Calculated properties

- Al2ZnPt5 [Cmmm], lattice parameters set to Ni5ZnAl2 values: r2SCAN+rVV10 mean density of states in a window of roughly ±0.2 eV centred on E_F 0.114 states/eV per atom
- Pt6HfY [P4/mmm]: MGGAC calculated energy gap 0.00 eV
- Cr2TaNbC4 [Imma], Imma order with 46% unlike pairs: DFT (r2SCAN) average volume per atom 10.2 Å³/atom
- SiP2O6F2 [P-3]: HSE06+BSE E_b (lowest direct exciton) 1.411 eV, refractive index at 589 nm including excitonic effects 1.605
- Zn2IrSc3 [I4/mmm], ordering with I4/mmm symmetry, 56% of pairs unlike: DFT (PBEsol) average volume per atom 17.3 Å³/atom
- Co2C [Pnnm], under uniaxial strain of -1.5% in the [100] direction: DFT (PBEsol) average volume per atom 8.8 Å³/atom [experiment: unstrained Co2C (Pnnm): volume 9.38 Å³/atom (diffraction)]
- CdCa [Fd-3m]: DFT (PBEsol) average volume per atom 24.5 Å³/atom
- Sn2CuNi8In [P3m1]: DFT (r2SCAN) ρ_calc 9.616 g/cm^3, mean nearest-neighbour distance 2.530 angstrom, a-axis length 4.162 angstrom, lattice constant c 10.19 angstrom, average nearest-neighbor distance at the 8-coordinate In site 2.546 angstrom
- NaO4Cl [P4_2/nmc]: DFT (PBEsol) ρ_calc 2.399 g/cm^3, mean nearest-neighbour distance 1.636 angstrom, a-axis length 5.247 angstrom, lattice constant c 6.156 angstrom, average nearest-neighbor distance at the 12-coordinate Na site 2.910 angstrom [experiment: NaO4Cl (orthorhombic, Cmcm): density 2.52 g/cm³]
- Zn2PbMgSe4 [I-42m]: BEEF-vdW calculated energy gap 0.96 eV
- Cu3Ag5 [Amm2], under uniaxial strain of +1.6% in the [010] direction: PET-OMAD-S (machine-learned potential) average volume per atom 14.7 Å³/atom
- BiSn4As2 [P1]: v2-sregTM mean density of states in a window of roughly ±0.4 eV centred on E_F 0.273 states/eV per atom
- ordered Ba0.5Sr0.5CoO3 [P4/mmm], initial structure: P4/m: revTPSS mean density of states in a window of roughly ±0.2 eV centred on E_F 0.717 states/eV per atom, spin polarisation near the Fermi level -74.35 %, max. atomic spin moment m_s 1.997 μ_B
- Pt3TaSe6Te2 [P3m1]: r2SCAN+D3(BJ) (remark: doubtful: it includes the strain energy of another functional's geometry) ΔE_f -0.49 eV/atom
- GaAlNAs [Pmm2]: DFT (PBEsol) mean density of states in a window of roughly ±0.4 eV centred on E_F 0.167 states/eV per atom
- CdCa2H6 [I4/mmm]: DFT-LDA mean density of states in a window of roughly ±0.2 eV centred on E_F 0.030 states/eV per atom
- C50H48N6S2 [P-1]: rVV10 incompressibility 11 GPa
- TaFePb2O6 [P4/mmm]: OFR2 (remark: not the ground state) magnetization M 0.43 μ_B/atom
- In3Ga2P2Bi3 [R3m]: PET-OMat-S (machine-learned potential) incompressibility 38 GPa
- Pb3SnTe4 [Cmmm]: GFN1-xTB (tight binding) incompressibility 100 GPa
- ordered Ga0.625Al0.375Te0.375Se0.625 [P3m1], at 2 GPa: MVS m_h* (harmonic average over directions) 0.476 m_e
- La2Mn2O5 [Pbam]: DFT (PBEsol) magnetization M 0.76 μ_B/atom
- Tl14Mn2O9 [P3]: DFT (r2SCAN) magnetization M 0.00 μ_B/atom
- MoNbSe4 [P-3m1], under uniaxial strain of -0.75% in the [11-20] direction: HSE06+D3(BJ) calculated energy gap 0.00 eV
- InPdCoHf [P-43m]: MACE-MPA-0 (machine-learned potential) incompressibility 138 GPa
- RhCuF6 [P-3]: SevenNet-l3i5 (machine-learned potential) polycrystalline shear wave velocity 2.225 km s⁻¹, θ_D^el 313.6 K
- Rh2FeGe [I4/mmm], ↑↑↓ spin order: DFT-LDA mean density of states in a window of roughly ±0.4 eV centred on E_F 1.060 states/eV per atom, spin polarisation near the Fermi level -11.18 %, max. atomic spin moment m_s 2.713 μ_B, total energy with respect to the ferromagnetically initialised state 62.86 meV per Fe atom
- Zn2Cu2F7 [C2/m]: hybrid DFT (HSE06) max. atomic spin moment m_s 0.442 μ_B
- Pb2La4O [I4/mmm]: vdW-DF (remark: doubtful: the average over energy may be far from the value at the Fermi level itself, and can even change the other way) mean density of states in a window of roughly ±0.2 eV centred on E_F 1.257 states/eV per atom
- Zn3Mg3Se4Te2 [P3m1], lattice parameters set to Mg3Cd3Se4Te2 values: DFT (PBEsol) second-order elastic constant C13 14.24 GPa, second-order elastic constant C33 65.30 GPa, second-order elastic constant C44 15.59 GPa, Poisson's ratio (Hill) 0.250, polycrystalline longitudinal sound velocity 3.687 km s⁻¹, polycrystalline shear wave velocity 2.130 km s⁻¹
- Mn4V3Ti [C2/m]: DFT (r2SCAN) (remark: doubtful) magnetization M 0.10 μ_B/atom
- Mg2In4AlZnSn4 [I222], -1% biaxial strain in the (010) plane: hybrid DFT (HSE06) mean density of states in a window of roughly ±0.4 eV centred on E_F 0.310 states/eV per atom, mean in-plane stress (negative in compression) -1.011 GPa